Calculated properties

HSE06 hybrid DFT run on AlN₆Sc₄Y [Pm], [001], [010] shear strain component = +1.2% finished: calculated lowest direct bandgap = 1.159 eV
HSE06 hybrid DFT run on Nb₂O₉Pb₃Sn [Pm] finished: calculated lowest direct bandgap = 3.106 eV
GFN1-xTB (tight binding) run on AlAs₄B₃ [P4̄3m] finished: calculated lowest direct bandgap = 0.258 eV
HSE06@PBE run on AgLaO₂ [P6₃/mmc] finished: calculated lowest direct bandgap = 4.572 eV
HSE06@PBE run on HfZr3O8 [Pmm2], +2.4% uniaxial strain along [001], other dimensions held finished: calculated lowest direct bandgap = 6.311 eV
HSE06@PBE run on HfS₂Se₆Sn₃ [P3m1], biaxial ε_∥ = +1.6%, (0001) plane finished: calculated lowest direct bandgap = 1.585 eV
PBE0@PBE run on Ca₂H₃O₆P [P6̄2m], under uniaxial strain of +3.6% in the [0001] direction finished: calculated lowest direct bandgap = 4.258 eV
HSE06@PBE run on silicon dioxide (SiO₂) [Imma], biaxial ε_∥ = +0.8%, (100) plane finished: calculated lowest direct bandgap = 7.125 eV; vs measured: unstrained SiO2 (P42/mnm): optical gap 8.75 eV (single crystal, 290 K, optical absorption threshold)
r2SCAN meta-GGA run on O₈SiSnTi₂ [Pmmm], pressurized to 16 GPa finished: calculated lowest direct bandgap = 1.810 eV
DFT (PBEsol) run on Mg2GeSiO6 [R3], -0.5% biaxial strain in the (0001) plane finished: calculated lowest direct bandgap = 4.814 eV
r2SCAN meta-GGA run on hafnium titanate (HfTiO₄) [Pmmm], biaxial ε_∥ = -1%, (001) plane finished: calculated lowest direct bandgap = 2.317 eV
GW (G0W0 from PBE) run on AlP₂Sc [P3m1], pressurized to 1 GPa finished: calculated lowest direct bandgap = 2.705 eV
DFT (PBEsol) run on Cd₃S₂Se₂Zn [R3m], biaxial ε_∥ = -3%, (112̄0) plane finished: calculated lowest direct bandgap = 0.521 eV
r2SCAN+D3(BJ) run on Hf₂S₃Se₃Zr [P3m1], biaxial ε_∥ = -0.75%, (0001) plane finished: calculated lowest direct bandgap = 1.302 eV
DFT (PBE) run on CdZnSn2O6 [R3] finished: calculated lowest direct bandgap = 1.408 eV
DFT-LDA run on B2NP [P3m1] (remark: doubtful: the gap is so narrow that the bands may be crossed or inverted) finished: calculated lowest direct bandgap = 1.082 eV